Computed values

| Formula | Symmetry | Case | Method | Remark | Result | lab value |
|---|---|---|---|---|---|---|
| PbAlO(BO3) | Pnma, #62 | - | LAK, Reuss's bound, as under hydrostatic pressure | - | K_0 79 GPa | - |
| Ba2SmInTe5 | Cmc21, #36 | r2SCAN+rVV10 optimized structure | B3LYP | 4f levels left out | computed lowest direct bandgap 1.68 eV | - |
| Sm2O3 | C2/m | - | optB88-vdW | - | E_form -3.69 eV atom⁻¹ | formation enthalpy = -433.9 kcal/mol (monoclinic, 298.15 K) |
| CrSi | P213, #198 | - | LAK | - | Cr spin magnetic moment m_s 2.14 Bohr magnetons | - |
| AlTi4N3 | P63/mmc | - | B3LYP | - | K_0 208 GPa | bulk modulus = 185 GPa (sound velocities) |
| C15 CePt2 | - | - | PBE0 | - | a-axis lattice constant 7.767 Å | a = 7.73 Å (polycrystal, X-ray diffraction) |
| cubic Hf3N4 | I-43d | - | HSEsol | - | elastic constant C33 476 GPa; elastic constant C44 144 GPa; elastic constant C66 144 GPa | - |
| rocksalt LiH | - | - | r²SCAN | - | volume 8.0 Å³ per atom | volume = 8.16 Å³/atom (diffraction) |
| diaspore (AlO(OH)) | - | - | r²SCAN+D3 | - | K_0 161 GPa | bulk modulus = 145.3 GPa (ultrasonics by Haussühl) |
| TiOBr | Pmmn, #59 | - | vdW-DF-cx | - | magnetic moment per atom 0.00 μB per atom | - |
| β-Cs2SO4 | - | - | GGA-PBE | - | E_form -1.86 eV atom⁻¹ | formation enthalpy = -339.38 kcal/mol (II, single crystal) |
| cubic CsSnCl3 | Pm-3m, #221 | - | GGA-PBEsol | - | volume 33.6 Å³ per atom | volume = 33.35 Å³/atom (diffraction) |